Computed values

monoclinic BiMnO3 in C2/c
functional: r2SCAN+D3
remark: without LO-TO splitting
maximum zone-center phonon frequency (no LO-TO splitting): 557 cm-1
measured: highest zone-centre phonon 637 cm⁻¹ (at 300 K, by Raman spectroscopy, on a single crystal)

Co2SiO4 in Pnma
functional: vdW-DF-cx
Co spin moment: 2.42 μB
measured: ordered moment 3.35 μB (single crystal, for Co, 2.5 K, Co2 (4c) site, neutron diffraction)

TlBiTe2 in R-3m
functional: r2SCANh
calculated minimum direct band gap: 0.97 eV

WTe2 in Pmn21
functional: revTPSS
volume: 26.4 Å3/atom

hexagonal VB2
functional: SCAN
volume: 7.7 Å3/atom
measured: volume 7.93 Å³/atom (295 K, diffraction)

CaMn2O4 in Pbcm
functional: r²SCAN
longitudinal wave velocity v_l: 6.94 km s⁻¹
transverse sound velocity: 4.06 km s⁻¹
θ_Debye: 601 K

Eu3In2P4 in Pnnm
functional: vdW-DF-cx
length of lattice vector a: 6.387 Å
lattice parameter b: 15.790 Å
c-axis length: 4.269 Å
measured: a = 6.699, b = 16.097, c = 4.271 Å (90 K, diffraction, on the paper's own axes)

Cd3As2 in I41/acd
functional: r²SCAN
volume: 25.9 Å3/atom
measured: volume 25.36 Å³/atom (100 K, diffraction)

sphalerite (ZnS)
functional: LAK
volume: 20.3 Å3/atom
measured: volume 20.51 Å³/atom (diffraction)

AlB2-type ScB2
functional: rVV10
bulk modulus B_0: 191 GPa
measured: bulk modulus 196 GPa (powder, high-pressure X-ray diffraction)

Cs in Im-3m
functional: r2SCAN+D3
net magnetic moment μ: 0.00 μ_B/atom

CsCl-type CsBr
functional: HSE06
length of lattice vector a: 4.342 Å
measured: a = 4.3 Å (298 K)

chalcopyrite-type ZnGeP2
functional: LAK
C33: 128 GPa
C44: 68.5 GPa
C66: 67.9 GPa

bcc Fe
functional: PBEsol
volume: 10.8 Å3/atom
measured: volume 11.73 Å³/atom (diffraction)

Ca3Al2Si3O12 in Ia-3d
functional: LAK
E_f: -3.29 eV/atom
measured: formation enthalpy -6640 kJ/mol (grossular, 298.15 K)

Mo2BC in Cmcm
functional: r²SCAN
shear modulus (isotropic average): 196 GPa
polycrystalline Young's modulus E: 491 GPa
isotropic Poisson ratio ν: 0.254
C11: 557 GPa
C12: 212 GPa
C13: 220 GPa
measured: Young's modulus 460 GPa (orthorhombic)